DFT results

| formula | space group | case | theory | remark | result | measured |
|---|---|---|---|---|---|---|
| SnGe5 | C2/m | ε_biax = +0.5% in the (001) plane | PBE | - | maximum first-shell Sn–neighbour separation r_max 2.684 angstrom; εzz (z normal to the (001) plane) -0.321 % | - |
| AlLuTa2O8 | P2 | - | MACE-MPA-0 (machine-learned potential) | - | B0 182 GPa | - |
| Ru7Pt | Im-3m | - | PET-OMat-S (machine-learned potential) | - | frequency of the lowest Γ-point optical mode (negative values denote imaginary frequencies) -237.2 cm⁻¹ | - |
| VTa2NbS8 | Pmmm | ε_biax = -3% in the (001) plane | RPBE | - | electronic density of states near the Fermi level (within about 0.4 eV) 0.530 states/eV per atom; electron spin polarization in an energy window around EF 12.66 %; largest local spin magnetic moment μ_spin 0.773 μ_B | - |
| PtCuAl2 | P4mm | - | r²SCAN | - | average volume per atom 14 Å³ per atom | - |
| BaCaTi2O6 | R3m | - | PBE | - | directionally averaged hole effective mass (harmonic mean) 1.346 mₑ | - |
| wurtzite zinc sulfide | P63mc | ε_biax = -1.2% in the (0001) plane | PBE | - | average volume per atom 20 Å³ per atom | unstrained ZnS (P63mc): volume = 19.81 Å³/atom (diffraction) |
| TlCu7O4 | P2/m | - | PBEsol | - | average volume per atom 14 Å³ per atom | - |
| Co6ZrSiGe5 | P6mm | ε_biax = -1.5% in the (0001) plane | PBEsol | - | average volume per atom 12 Å³ per atom | - |
| TaNbRu6 | P4/mmm | - | PET-OMAD-S (machine-learned potential) | - | frequency of the lowest Γ-point optical mode (negative values denote imaginary frequencies) 114.7 cm⁻¹ | - |
| cubic strontium titanate | Pm-3m | - | PBEsol | - | average volume per atom 12 Å³ per atom | volume = 11.91 Å³/atom (diffraction) |
| Cr2Se3O9 | P63/m | - | PBE+U | - | average volume per atom 15 Å³ per atom | - |
| CdZnW2O8 | P2 | - | PBEsol | doubtful | electron effective mass 1.81 mₑ | - |
| ZnSnO2 | P4mm | - | rev-vdW-DF2 | - | length of lattice vector a 3.882 angstrom; lattice parameter c 4.576 angstrom; mass density 5.203 g/cm³; mean nearest-neighbour (NN) spacing 2.072 angstrom; smallest first-neighbour distance of tin 2.238 angstrom; maximum first-shell Sn–neighbour separation r_max 2.238 angstrom | - |
| HfZrSe4 | - | isolated sheet, uniaxial ε = +3% along the shortest lattice translation | rVV10 | - | ionization potential (IP) 5.5 eV | - |
| Ca6AuIn | C2/m | - | PBE | - | electronic density of states near the Fermi level (within about 0.2 eV) 1.015 states/eV per atom | - |
| zinc-blende SnGe | - | - | GFN1-xTB (tight binding) | - | average volume per atom 28 Å³ per atom | - |
| Ti3C2Si | P63/mmc | +1% uniaxial strain along [1-100] | PET-OMat-S (machine-learned potential) | - | average volume per atom 12 Å³ per atom | unstrained Ti3C2Si (P63/mmc): volume = 12.06 Å³/atom (diffraction) |
| Pb2SSe | C2/m | - | PBE | - | calculated E_gap 0.3 eV | PbS0.5Se0.5 (alloy, Fm-3m): band gap = 0.33 eV (300 K) |
| TaNbP2 | C2 | - | PET-OMat-S (machine-learned potential) | without LO-TO splitting | top zone-centre optical mode 400 cm⁻¹ | - |
| wurtzite silicon carbide | - | ε_biax = +1.2% in the (10-10) plane | PBEsol | - | frequency of the lowest Γ-point optical mode (negative values denote imaginary frequencies) 252.8 cm⁻¹ | - |
| iron(II) bromide (FeBr2) | - | isolated sheet | LDA | - | electronic density of states near the Fermi level (within about 0.2 eV) 0.840 states/eV per atom; electron spin polarization in an energy window around EF -99.98 %; largest local spin magnetic moment μ_spin 3.412 μ_B | - |
| copper (Cu) | Fm-3m | - | PBE | - | single-crystal elastic constant C44 77.67 GPa | C44 = 75 GPa (single crystal, 300 K) |
| WMo3Te8 | Pmm2 | +1.6% biaxial strain in the (010) plane, other dimensions held | HSE06@PBE | - | calculated E_gap 1.1 eV | - |
| RuNbO4 | Cmmm | - | PBE | - | average volume per atom 11 Å³ per atom | - |
| KCuZrS3 | Cmcm | - | PBE | - | average volume per atom 22 Å³ per atom | - |
| Mg3Zn5O8 | Imm2 | ε_biax = +1.5% in the (010) plane | rigid-ion Morse (force field) | - | elastic strain energy 3.524 meV/atom; average in-plane normal stress (+ tensile, − compressive) 3.023 GPa | - |
| PtIrNi2Si2 | P3m1 | - | LDA | - | electronic density of states near the Fermi level (within about 0.2 eV) 0.366 states/eV per atom | - |
| W5MoN6 | Pmm2 | +2.25% shear deformation between [010] and [001] | PW91 | - | calculated E_gap 0.0 eV | - |
| AgAsO2 | P4mm | - | PBE+D3(BJ) | - | mass density 6.818 g/cm³; mean nearest-neighbour (NN) spacing 2.082 angstrom; length of lattice vector a 3.628 angstrom; lattice parameter c 3.974 angstrom; average nearest-neighbor distance at the 4-coordinate As site 1.977 angstrom | - |
| platinum disulfide (PtS2) | - | isolated sheet | PBE | - | ionization potential (IP) 6.4 eV | - |
| Y5Pb3 | P63/mcm | ε_biax = +2% in the (10-10) plane | PBEsol | - | average volume per atom 29 Å³ per atom | - |